* GaSbPo$_2$(01-12) surface (R-3m): r2SCAN+D4 WF 4.20 eV
* MgTe (F-43m): HSE06+D3 ΔE$_f$ -0.97 eV atom⁻¹; vs expt.: MgTe (P63mc): formation enthalpy -1.08 eV/atom (powder, tabulated experimental enthalpy)
* CuFeO$_2$ (R3c): r2SCAN+U energy lowering from the most stable collinear to a non-collinear spin structure 15.7 meV per magnetic atom, energy lowering due to spin noncollinearity with the structure frozen 18.0 meV per magnetic atom, noncoplanar stabilization energy relative to the most stable coplanar or collinear spin configuration 0.0 meV per magnetic atom, energy lowering from the trial's own spin structure to the most stable one found, whether collinear or non-collinear 17.4 meV per magnetic atom, spin-spin angle θ$_{ij}$ of the nearest noncollinear pair 126 °, m$_{net}$ per magnetic atom (spins free to rotate) 0.00 μ_B
* Mg$_2$SiO$_4$ (Fddd): DFT-r2SCAN bulk modulus B 116 GPa; vs expt.: Mg2SiO4 (olivine, Pnma): bulk modulus 130 GPa (Voigt-Reuss-Hill average)
* CaCu3HfTc3O12 (P21/m): r2SCAN+U largest local moment 1.61 μ_B, volume magnetization μ$_{0M}$ 0.16 T
* chalcopyrite CuGaSe$_2$: derived from r2SCAN and from the RPA on formation and cohesion (on r2SCAN's orbitals) ΔE$_f$(RPA) − ΔE$_f$(DFT) -0.04 eV atom⁻¹
* Cs$_2$Pt (P6$_3$/mmc): DFT-r2SCAN atomic volume 38.0 Å3/atom
* B$_3$AsP$_2$ (Imm2): DFT-HSE06 theoretical E$_g$ 1.83 eV
* Zn$_3$Fe$_2$Ga$_4$Te$_{12}$ (I-42m): r2SCAN+rVV10 shear modulus 20 GPa, modulus of elasticity in tension 50 GPa
* Ge$_2$S$_3$F$_2$ (P2$_1$/c): r2SCAN+rVV10 net spin moment 0.00 μB per atom
* AgSnBr$_3$ (R3c): DFT-HSE06 theoretical E$_g$ 3.05 eV
* Y$_2$ZnRuO$_6$ (P2$_1$/c): DFT-HSE06 ΔE$_f$ -2.48 eV atom⁻¹
* Sb$_2$S (P-3m1): r2SCAN+D4 ΔE$_f$ -0.11 eV atom⁻¹
* Ga2MoO5 (C2/m): DFT-r2SCAN largest local moment 0.88 μ_B, volume magnetization μ$_{0M}$ 0.00 T, absolute value of the spin polarization at E$_F$ 0.00 %
* Fe$_2$Al$_9$ (P2$_1$/c): DFT-r2SCAN (remark: the magnetic order is undecided) net spin moment 0.08 μB per atom
* CrTh$_2$N$_3$ (Immm), double counting: following, bands: pbesol, kelvin: 600: PBEsol+DMFT at 600 K, paramagnetic DMFT spectral gap in the paramagnetic state 0.0 eV, long-lived local magnetic moment (DMFT) 2.90 μ_B, instantaneous on-site magnetic moment m$_{inst}$ (DMFT) 3.19 μ_B
* Ti$_2$P$_4$TeSe$_{11}$ (P1): r2SCANh ΔE$_f$ -0.52 eV atom⁻¹
* HgNiTi$_2$O$_6$ (R-3): r2SCAN+U crystallographic density D$_x$ 6.66 g/cm^3, ΔE vs. competing phases 46 meV per atom
* Ti$_3$FeC$_4$ (Cmmm): DFT-r2SCAN atomic volume 9.7 Å3/atom
* IrSi$_2$ (Fm-3m): DFT-r2SCAN shear modulus 28.4 GPa, modulus of elasticity in tension 81.5 GPa
* TiGeO$_2$ (Cmmm): r2SCAN+U (remark: the magnetic order is undecided) largest local moment 0.19 μ_B, volume magnetization μ$_{0M}$ 0.01 T, absolute value of the spin polarization at E$_F$ 13 %
* MgMn$_2$MoO$_6$ (Ibca): r2SCAN+U net spin moment 0.00 μB per atom
* NbIn$_2$Sn (P-1), spin-restricted: DFT-r2SCAN crystallographic density D$_x$ 7.63 g/cm^3, cohesive energy per atom 3.69 eV atom⁻¹, density of states at the Fermi energy 0.414 per eV per atom
* Ni4GeAs (Pnma): DFT-r2SCAN crystallographic density D$_x$ 8.86 g/cm^3, ΔE vs. competing phases 46 meV per atom, cohesive energy per atom 4.45 eV atom⁻¹, density of states at the Fermi energy 0.32 per eV per atom